{"compound": "In2Al4P3As3", "space_group": "P3m1", "method": "r2SCAN meta-GGA", "volume [Å³/atom]": 23.4}
{"compound": "Ba2Ag2SeTeF2", "space_group": "#99", "system": "-1.5% equibiaxial strain in (100)", "method": "DFT (PBEsol)", "volume [Å³/atom]": 22.3}
{"compound": "Ge3Si11", "space_group": "#160", "method": "MACE-MPA-0 (machine-learned potential)", "volume [Å³/atom]": 21.0}
{"compound": "ZnCd5S2Te4", "space_group": "#156", "method": "PET-MAD-S 1.6 (machine-learned potential)", "volume [Å³/atom]": 30.6}
{"compound": "AgCuSb", "space_group": "#216", "system": "-4.5% equibiaxial strain in (001)", "method": "r2SCAN meta-GGA", "volume [Å³/atom]": 19.0}
{"compound": "LaLu2Ga2", "space_group": "I4/mmm", "method": "DFT (PBEsol)", "volume [Å³/atom]": 25.1}
{"compound": "VWSi2C4", "space_group": "#156", "method": "BLYP", "volume [Å³/atom]": 11.8}
{"compound": "Fr2Li3I2Br3", "space_group": "#12", "method": "DFT (PBEsol)", "volume [Å³/atom]": 33.8}
{"compound": "Sr2Ca2Cd2P2BiSb", "space_group": "#8", "method": "CAM-B3LYP+SOC", "volume [Å³/atom]": 29.3}
{"compound": "Ba2AuInO4", "space_group": "#123", "method": "DFT (PBEsol)", "volume [Å³/atom]": 18.2}
{"compound": "alpha-PbBiVO5", "method": "CHGNet 0.3.0 (machine-learned potential)", "volume [Å³/atom]": 17.0}
{"compound": "cobalt trifluoride", "space_group": "#167", "expt.": "volume 12.09 Å³/atom (diffraction)", "method": "DFT (PBEsol)", "remark": "doubtful", "volume [Å³/atom]": 11.2}
{"compound": "BaCuGaSn2", "space_group": "#107", "method": "optB86b-vdW", "volume [Å³/atom]": 24.7}
{"compound": "ordered Cs0.5Rb0.5VN2", "space_group": "#216", "method": "DFT (PBEsol)", "volume [Å³/atom]": 17.6}
{"compound": "rocksaline MgMoN2", "system": "+2% equibiaxial strain in (0001)", "expt.": "unstrained MgMoN2 (P63/mmc): volume 9.68 Å³/atom (298 K, diffraction)", "method": "r2SCAN meta-GGA", "volume [Å³/atom]": 10.0}
{"compound": "Ge2SnS2Se", "space_group": "#8", "method": "HSEsol", "volume [Å³/atom]": 22.1}
{"compound": "ordered W0.4Mo0.6", "space_group": "#139", "method": "EAM (force field)", "volume [Å³/atom]": 15.8}
{"compound": "LuInTa2O8", "space_group": "#8", "method": "DFT (PBEsol)", "volume [Å³/atom]": 14.4}
{"compound": "MoGaB4", "space_group": "P6/mmm", "method": "MACE-MPA-0 (machine-learned potential)", "volume [Å³/atom]": 10.0}
{"compound": "AuInSTe", "space_group": "#24", "method": "r2SCAN meta-GGA", "volume [Å³/atom]": 28.4}
{"compound": "ScAsS2", "space_group": "#1", "method": "HSE06 hybrid DFT", "volume [Å³/atom]": 24.1}
{"compound": "CsNaLiLaI6", "space_group": "#146", "method": "PBEsol+D3", "volume [Å³/atom]": 39.0}
{"compound": "NbP", "space_group": "I41md", "method": "DFT-LDA", "volume [Å³/atom]": 15.3}
{"compound": "SrLaAgS3", "space_group": "#12", "method": "MS-B86bl", "volume [Å³/atom]": 25.7}